Simulation summary

W6C5 (C2/m, No. 12); r²SCAN; mean atomic volume: 11 Å³/atom
TeSO6 (R-3, No. 148), under 1.5 GPa; GGA-PBEsol; mean atomic volume: 9 Å³/atom
beta′-AgCd; MACE-MPA-0 (machine-learned potential); mean atomic volume: 19 Å³/atom; vs measured: volume 18.46 Å³/atom (diffraction)
Cr3Ge (Pm-3m, No. 221), -0.75% isotropic strain within the (111) plane; r²SCAN; mean atomic volume: 12 Å³/atom
Ti (Im-3m); r²SCAN; mean atomic volume: 17 Å³/atom; vs measured: volume 17.68 Å³/atom (298 K, diffraction)
Rb2Cs2PI (R-3m, No. 166); PBE+D3(BJ); mean atomic volume: 53 Å³/atom
Sr2SmCrTe5 (Cmc21, No. 36); GGA-PBE; mean atomic volume: 34 Å³/atom
In2Sn5 (C2/m, No. 12), -1% strain applied along the [100] axis; GGA-PBE; mean atomic volume: 28 Å³/atom